DFT results

Task: estimate the PBE result for Ag₂CuAl₂ (No. 71) (under biaxial strain of -1% in the (001) plane).
Answer: lattice constant a 2.951 Å, lattice constant b 3.885 Å, lattice constant c 13.70 Å, density 7.049 g/cm³, mean distance to the nearest neighbour 2.683 Å and shortest distance from Al to its first shell of neighbours 2.647 Å

Task: estimate the LDA result for NbSSe (No. 187).
Answer: volume 19.2 Å³ per atom

Q: What does PBE give for AlNbO₄ (No. 88)?
A: The lowest optical phonon at the zone centre (negative if imaginary) is 172.0 cm⁻¹.

Task: estimate the PBE result for ZrNi₅ (No. 216) (remark: doubtful: it includes the strain energy of another functional's geometry).
Answer: formation energy -0.29 eV per atom
In experiments on ZrNi5 (F-43m), the formation enthalpy is -209.9 kJ/mol (powder, calorimetry).

Task: estimate the PET-MAD-S 1.6 (machine-learned potential) result for ordered Sc₀.₂₅Ga₀.₂₅Al₀.₅N (No. 156).
Answer: lowest optical phonon at the zone centre (negative if imaginary) 97.48 cm⁻¹

Task: estimate the PBE result for SbB₂N₃ (No. 8).
Answer: volume 15.2 Å³ per atom

Task: estimate the PBE result for Cu₂ZnHfS₄ (No. 82) (uniaxial strain ε = +1% along [110]).
Answer: electron effective mass 0.58 electron masses

Task: estimate the LDA result for alpha-Li₃N (under biaxial strain of +1% in the (0001) plane).
Answer: calculated smallest direct gap 1.350 eV

Task: estimate the MACE-MPA-0 (machine-learned potential) result for ordered Mg₀.₁₂₅Cd₀.₃₇₅Zn₀.₅O (No. 156) (uniaxial strain ε = +0.5% along [0001]).
Answer: volume 14.0 Å³ per atom

Task: estimate the PBE result for Ga (Im-3m).
Answer: density of states within about 0.2 eV of the Fermi level 0.413 states/eV per atom

Task: estimate the optB88-vdW result for infinite-layer SrFeO2 (P4/mmm) (spins alternating (110) planes).
Answer: volume 13.8 Å³ per atom
Experimentally, SrFeO2 (P4/mmm) has a volume of 13.84 Å³/atom (diffraction).

Task: estimate the PBEsol result for CdMnSSe (R3m) (remark: not the ground state).
Answer: magnetic moment 1.25 μB per atom

Task: estimate the rev-vdW-DF2 result for Sn3GeO4 (C2/m).
Answer: calculated smallest direct gap 0.561 eV

Task: estimate the PBE result for Ga₃As₂Sb (No. 156).
Answer: lattice constant a 4.180 Å, lattice constant c 10.24 Å, density 5.152 g/cm³ and mean distance to the nearest neighbour 2.519 Å

Task: estimate the rev-vdW-DF2 result for beta-Pb₃P₂O₈ (No. 166) (under biaxial strain of +2% in the (112̄0) plane).
Answer: volume 13.9 Å³ per atom
Measurements on unstrained Pb3P2O8 (C2/c) find a volume of 13.93 Å³/atom (diffraction).

Task: estimate the LDA result for L12 Ni₃Ge.
Answer: bulk modulus 244 GPa

Task: estimate the LDA result for ZnCdSnO3 (P4mm).
Answer: calculated band gap 0.00 eV

Task: estimate the PBEsol result for Ta2O5 (Pmm2) (-0.5% uniaxial strain along [001]).
Answer: volume 12.4 Å³ per atom
In the lab, unstrained Ta2O5 (Pmmm) shows a volume of 12.73 Å³/atom (diffraction).

Task: estimate the MACE-MPA-0+D3(BJ) (machine-learned potential) result for B20 CoSi (P213) (+3% shear strain between [001] and [110]).
Answer: energy relative to the unstrained cell 4.357 meV/atom and shear stress 4.437 GPa

Q: What does LDA give for CrFeB₄ (No. 187) (uniaxial strain ε = -2% along [11̄00])?
A: The density of states within about 0.2 eV of the Fermi level is 0.468 states/eV per atom.

Q: What does PET-OMat-S (machine-learned potential) give for Cd₄CBr₄ (No. 139)?
A: The volume is 22.5 Å³ per atom.

Task: estimate the mBJ result for Cd₃Hg₃S₅Se (No. 156).
Answer: calculated band gap 1.15 eV

Q: What does PBEsol+D3 give for β-CdP₂ (No. 96) (remark: doubtful: it includes the strain energy of another functional's geometry)?
A: The formation energy is -0.13 eV per atom.

Q: What does HSE06 give for ordered In₀.₅Ga₀.₂₅Al₀.₂₅As (No. 6) (under biaxial strain of -1.5% in the (100) plane)?
A: The calculated band gap is 0.71 eV.

Q: What does PBE+D3(BJ) give for SnMgO₂ (No. 99)?
A: The volume is 17.2 Å³ per atom.

Task: estimate the SevenNet-l3i5 (machine-learned potential) result for Cr₂CoGa (No. 225) (P = 1.5 GPa).
Answer: volume 12.3 Å³ per atom

Q: What does revPBE give for RePdAgIn (No. 216)?
A: The density of states at the Fermi level is 0.439 states/eV per atom, the mean Fermi velocity is 5.439 10⁵ m/s, the spin polarisation near the Fermi level is 22.17 % and the largest spin moment on one atom is 2.186 μB.

Q: What does optB88-vdW give for rock-salt HfC (Fm-3m)?
A: The density of states within about 0.2 eV of the Fermi level is 0.140 states/eV per atom, the shear modulus (Hill average) is 186.0 GPa, the Young's modulus (Hill average) is 444.8 GPa, the elastic constant C11 is 521.1 GPa, the elastic constant C12 is 104.7 GPa and the elastic constant C44 is 172.6 GPa.
Experiment gives it a shear modulus of 179 GPa (ceramic, 298 K, self-bonded sintered compact), a Young's modulus of 420 GPa (rocksalt, 298 K), a C11 of 500 GPa, a C12 of 114 GPa (B1 NaCl, 298 K) and a C44 of 180 GPa (B1 NaCl, 298 K).

Q: What does r2SCAN+rVV10 give for demicheleite-(I) (BiSI) (Pnma) (remark: doubtful)?
A: The hole mass (harmonic mean over directions) is 0.980 m_e.

Q: What does rigid-ion Morse (force field) give for SrTiO3 (Amm2) (+3% uniaxial strain along [001], other dimensions held) (remark: doubtful)?
A: The energy relative to the unstrained cell is 10.00 meV/atom and the uniaxial stress, positive in tension is 8.571 GPa.

Task: estimate the PBE result for PtAu (No. 166).
Answer: lattice constant a 2.856 Å, lattice constant c 14.27 Å, density 19.37 g/cm³, mean distance to the nearest neighbour 2.856 Å and shortest distance from Au to another atom 2.856 Å

Q: What does vdW-DF-C09 give for CuMnV₂Se₇ (No. 5)?
A: The calculated band gap is 0.00 eV.